Simulation summary

Crystal	Space group	Case	Theory	Average volume per atom [Å³/atom]	experiment
Ti7Te	Fm-3m	-	GFN1-xTB (tight binding)	18	-
Bi2In3Cu2	C2/m	-	HSE06 hybrid DFT	23	-
Pd3Co5	R3m	under 10 GPa pressure	r2SCAN meta-GGA	12	-
lanthanum lutetium oxide (LaLuO3)	Pnma	-1.2% (100) biaxial strain	SevenNet-0 (machine-learned potential)	15	-
Sn4Ge2Se3Te3	P2/m	under 1 GPa pressure	PET-OMat-S (machine-learned potential)	28	-
InAg3P2O8	C2/m	-1.5% (001) biaxial strain	MACE-MPA-0 (machine-learned potential)	13	-
BiLa2Te	Pmmn	-	PET-OMat-S (machine-learned potential)	36	-
Pt7Co	Fm-3m	-	r2SCAN+rVV10	15	-
LuSe5	Cmcm	under 3 GPa pressure	rev-vdW-DF2	24	-
Sr2Ge3Se8	C2/m	-	r2SCAN meta-GGA	27	-
tetragonal AISe	-	-	HSE06 hybrid DFT	28	volume 27.27 Å³/atom (diffraction)
low cristobalite (silicon(IV) oxide)	-	-	MACE-MPA-0+D3(BJ) (machine-learned potential)	14	volume 14.36 Å³/atom (301 K, diffraction)
In2ZnCa2	C2/m	-	HSE06 hybrid DFT	27	-
Mg2HfGa	P4/mmm	-	HSE06 hybrid DFT	19	-
Ni6Pt2Co	C2/m	-	SevenNet-0 (machine-learned potential)	12	-
ZnBaAsF	P4/nmm	-	MS0	21	-